[GGA-PBE] MgHgSe2 (R3m), +1.6% biaxial strain in the (0001) plane: wavenumber of the lowest-lying optical phonon at the Brillouin zone centre (negative if imaginary) = 33.59 cm^-1
[GGA-PBE] Ba2SnZrO6 (P4/mmm) (remark: doubtful): hole effective mass (harmonic mean over directions) = 1.343 mₑ
[GGA-PBEsol] MgMoO4 (Cmcm): E_f = -2.4 eV per atom; vs experiment: MgMoO4 (C2/m): formation enthalpy = -1400.1 kJ/mol (298 K)
[PET-OMat-S (machine-learned potential)] Nb2Ni3Ag (R-3m) (remark: without LO-TO splitting): ω_max(Γ) = 360 cm^-1
[PET-OMAD-S+D3(BJ) (machine-learned potential)] InGaZnO4 (R3m), -1.5% biaxial strain in the (0001) plane: E_strained − E_unstrained = 4.614 meV/atom, mean in-plane normal stress in the tension-positive convention = -4.421 GPa
[MACE-MPA-0 (machine-learned potential)] HfFe (P-6m2): E_f = 0.2 eV per atom
[DFT-LDA] Fe7Ni (No. 187), uniaxial strain ∥ [0001]: -3%: mean density of states in a window of roughly ±0.2 eV centred on EF = 1.189 states/eV per atom, spin polarization P close to the Fermi level = -3.19 %, max. atomic spin moment ms = 1.137 μ_B
[PBE+U] CaMn2V2O7 (No. 36): unit-cell edge length a = 18.07 Å, lattice parameter b = 5.380 Å, c = 5.545 Å
[SevenNet-l3i5 (machine-learned potential)] dyscrasite (Ag3Sb) (No. 25): V/N = 20 Å^3/atom; vs experiment: volume = 18.69 Å³/atom (diffraction)
[GGA-PBEsol] ZnNiCd2F8 (Immm): E_f = -2.0 eV per atom
[PET-OMAD-S (machine-learned potential)] rocksalt ZnTe (No. 225): V/N = 23 Å^3/atom; vs experiment: ZnTe (F-43m): volume = 28.22 Å³/atom (diffraction)
[WC] PdNi9Al2 (P4/mmm), -2% biaxial strain in the (001) plane (remark: doubtful): net magnetization = 0.2 μB per atom